formula & space group & system & expt. & functional & remark & highest zone-center phonon frequency [cm-1] \\
\hline
Si$_{4}$C$_{3}$Ge & Pmm2, no. 25 & (001) in-plane biaxial strain of +2%, no out-of-plane cell relaxation & - & HSE & without LO-TO splitting & 764 \\
skippenite (Bi$_{2}$Se$_{2}$Te) & - & +2.4% shear, axes [1-100] and [11-20] & unstrained Bi2Se2Te (rhombohedral tetradymite-type, R-3m): highest zone-centre phonon 159 cm⁻¹ (300 K, polarised micro-Raman) & r²SCAN+D3(BJ) & without LO-TO splitting & 172 \\
cubic Mn3Ga & Fm-3m & - & - & HSE & doubtful; without LO-TO splitting & 209 \\
Al$_{3}$BN$_{2}$P$_{2}$ & P3m1, no. 156 & - & - & GGA-PBEsol & without LO-TO splitting & 865 \\
SrP & Immm, no. 71 & - & - & PET-OMat-S (machine-learned potential) & without LO-TO splitting & 419 \\
Y2PdAg & P4/mmm & +2% biaxial strain in the (110) plane & - & HSE & without LO-TO splitting & 157 \\
barium lanthanum ruthenium oxide Ba2LaRuO6 & R-3, #148 & ε_biax = -1.5% in the (0001) plane & - & SevenNet-0 (machine-learned potential) & not the ground state; without LO-TO splitting & 713 \\
wurtzite CdS & P63mc & - & CdS (F-43m): highest zone-centre phonon 246 cm⁻¹ (film, 4.1 nm, 100 K, in situ resonant Raman) & LDA & without LO-TO splitting & 312 \\
TaPd & P4/nmm, no. 129 & - & - & r²SCAN & without LO-TO splitting & 197 \\
LaCrSi$_{2}$ & Cmcm, no. 63 & - & - & GGA-PBEsol & not the ground state; without LO-TO splitting & 423 \\
TaN$_{2}$F$_{4}$ & P-1, no. 2 & uniaxial ε_[001] = +3%, ε$_{⊥}$ = 0 & - & rVV10 & without LO-TO splitting & 2316 \\
HgZnSSe & Pmm2, no. 25 & - & - & GGA-PBEsol & without LO-TO splitting & 271 \\
SrGeSSe & P4/mmm, no. 123 & - & - & GGA-PBEsol & without LO-TO splitting & 275 \\
Cr$_{4}$N & Cmmm, no. 65 & 2.5 GPa & - & GGA-PBEsol & without LO-TO splitting & 668 \\
Hf$_{2}$SnSe$_{4}$Te$_{2}$ & P3m1, no. 156 & - & - & rVV10 & without LO-TO splitting & 207 \\
orthorhombic NiSi & Pnma, no. 62 & -1% strain applied along the [100] axis & NiSi (Pnma): highest zone-centre phonon 398 cm⁻¹ (film, Raman scattering at room temperature) & r²SCAN & without LO-TO splitting & 413 \\
Sn$_{4}$GeSi$_{3}$ & R3m, no. 160 & - & - & GFN1-xTB (tight binding) & without LO-TO splitting & 364 \\
RbInSe & Cmcm, no. 63 & - & - & GGA-PBEsol & without LO-TO splitting & 180 \\
zincblende GaN & F-43m, no. 216 & 8 GPa & GaN (F-43m) at ambient pressure: highest zone-centre phonon 552 cm⁻¹ & PET-OMat-S (machine-learned potential) & without LO-TO splitting & 548 \\
PtZn$_{2}$Cu & Cmmm, no. 65 & - & - & HISS & without LO-TO splitting & 229 \\
InRh2Si & P4/mmm & - & - & MACE-MPA-0 (machine-learned potential) & without LO-TO splitting & 321 \\
RbLiSnCl$_{6}$ & P312, no. 149 & -0.8% (0001) biaxial strain & - & GGA-PBEsol & without LO-TO splitting & 320 \\
AuCu$_{2}$Zn & P4/mmm, no. 123 & - & - & HSE & without LO-TO splitting & 191 \\
TiAuZnAl & Pmmm & on the lattice of TiAuZnGa & - & GGA-PBEsol & without LO-TO splitting & 343 \\